DFT results

When tetragonal yttrium rhodium nickel boride (YRh2NiB) [P4/mmm] (+2% strain along the [100] axis, no transverse cell relaxation) is calculated with r2SCAN-L, the DOS within ~0.2 eV of EF is 0.071 states/eV per atom, the elastic strain energy is 5.143 meV atom⁻¹ and the axial stress under uniaxial loading (tensile positive) is 5.980 GPa.

When cubic magnesium scandium nitride (MgSc3N) [Pm-3m] is calculated with HSE06, the calculated energy gap is 0.00 eV.

When alpha-Sn [Fd-3m] (+0.5% biaxial strain in the (110) plane) is calculated with mBEEF, the atomic volume is 35.5 Å^3/atom. In the lab, unstrained Sn (Fd-3m) shows a volume of 34.19 Å³/atom (diffraction).

We ran PBEsol on hexagonal lanthanum nickel germanide (La2Ni3Ge) [P-6m2] and found that its lowest q = 0 optical phonon frequency ν_opt (minus sign if imaginary) is 76.49 1/cm.

We ran PBEsol on cubic magnesium bismuth nitride (Mg6Bi2N) [Fm-3m] and found that its heat of formation is -0.35 eV atom⁻¹.

When monoclinic hafnium zirconium sulfide (Hf2ZrS6) [Cm] is calculated with r2SCAN, the electron effective mass is 0.62 m_0.

When monoclinic Bi4SSeTe4 [Cm] is calculated with LDA (remark: doubtful: it includes the strain energy of another functional's geometry), the heat of formation is -0.23 eV atom⁻¹.

We ran MACE-MPA-0 (machine-learned potential) on hexagonal Ni6HfAl intermetallic [P-6m2] and found that its VRH shear modulus G is 62.67 GPa, its polycrystalline Young's modulus (Hill) is 167.1 GPa, its C11 is 257.4 GPa, its C12 is 137.3 GPa, its C13 is 105.0 GPa and its C33 is 290.5 GPa.